{"formula": "SbS", "sg": "P-3m1", "case": "+1% biaxial strain in the (0001) plane", "xc": "DFT (LDA)", "atomic volume [A^3/atom]": 24.1}
{"formula": "tetragonal Ru2CoPt4Cu", "sg": "P4/mmm", "case": "biaxially strained by -0.5% in the (001) plane", "xc": "PET-OMat-S (machine-learned potential)", "atomic volume [A^3/atom]": 14.1}
{"formula": "rhombohedral PtSSe", "sg": "R-3m", "case": "R-3m-type order, 38% pairs of dissimilar atoms", "xc": "PET-OMat-S (machine-learned potential)", "remark": "doubtful: it includes the strain energy of another functional's geometry", "total energy with respect to the R-3m configuration with 25% unlike-atom pairs [meV/atom]": -1.260}
{"formula": "rhombohedral Mg2AgO6Br", "sg": "R3", "xc": "DFT-PBEsol", "D(E) averaged from about 0.2 eV below to about 0.2 eV above E_F [states/eV per atom]": 0.874}
{"formula": "C4H8N10O8", "sg": "P-1", "measured": "a = 5.769, b = 7.321, c = 8.406 Å (single crystal, 296 K, single-crystal X-ray diffraction, on the paper's own axes)", "xc": "r2SCAN+D3(BJ)", "lattice constant a [angstrom]": 5.766, "b [angstrom]": 7.298, "c [angstrom]": 8.181, "crystal density [g cm⁻³]": 1.897, "average nearest-neighbor distance [angstrom]": 1.197}
{"formula": "Pd8In2SnPbSb4", "sg": "Cmmm", "xc": "DFT-PBEsol", "D(E) averaged from about 0.4 eV below to about 0.4 eV above E_F [states/eV per atom]": 0.483}
{"formula": "AlB2-type PuB2", "sg": "P6/mmm", "xc": "DFT (LDA)", "remark": "not the ground state", "net spin moment [μB per atom]": 1.12}
{"formula": "trigonal BaY2Se3", "sg": "P-3m1", "case": "ordered C2/m structure", "xc": "DFT-PBEsol", "atomic volume [A^3/atom]": 26.2}